Computed values

Compound & Space group & Case & Functional & Remark & Calculated band gap [eV] & experimental value \\
\hline
GaP & - & (110) surface plane, d$_{slab}$ = 5.8 Å & HSE06@PBE & - & 1.14 & bulk GaP (zincblende, F-43m): band gap 2.3 eV (300 K) \\
ordered InTe$_{0.75}$S$_{0.25}$ & Pm, #6 & - & HSE06+D3(BJ) & - & 0.69 & - \\
tetragonal SrSi$_{2}$ & - & (110) surface plane, d$_{slab}$ = 7.9 Å & PBE+D4 & - & 0.00 & bulk SrSi2 (P4332): band gap 0.04 eV (polycrystal, electrical transport) \\
Ca$_{2}$Bi & I4/mmm, #139 & - & DFT (PBE) & - & 0.00 & - \\
2H-CuAlO$_{2}$ & P6$_{3}$/mmc, #194 & (11-20) surface plane, d$_{slab}$ = 4.3 Å & WC & - & 1.40 & - \\
α-PtO$_{2}$ & P-3m1, #164 & - & DFT (PBEsol) & - & 1.25 & PtO2 (P-3m1): band gap 1.3 eV (film, optical) \\
Si3N4 & - & (0001) film, about 7 Å thick, with As for the outermost N & revPBE+D3(BJ) & - & 1.26 & - \\
ordered W$_{0.5}$Mo$_{0.5}$S$_{2}$ & C2/m, #12 & freestanding sheet, 1L & PBE+D3(BJ) & - & 1.79 & W0.5Mo0.5S2 (alloy, P63/mmc): band gap 2.2 eV (1 layer, 300 K, scanning tunnelling spectroscopy) \\
KMg$_{3}$ZnAsO$_{3}$ & Amm2, #38 & - & DFT-LDA & - & 0.73 & - \\
YCrO$_{3}$ & Pnma, #62 & (100) surface plane, d$_{slab}$ = 11.1 Å & RPBE & not the ground state & 0.58 & - \\
AsGaSe2Te & Cm & sheet, 2 layers & LAK & - & 0.00 & - \\
TiNbCN & I-4m2, #119 & - & rVV10 & - & 0.00 & - \\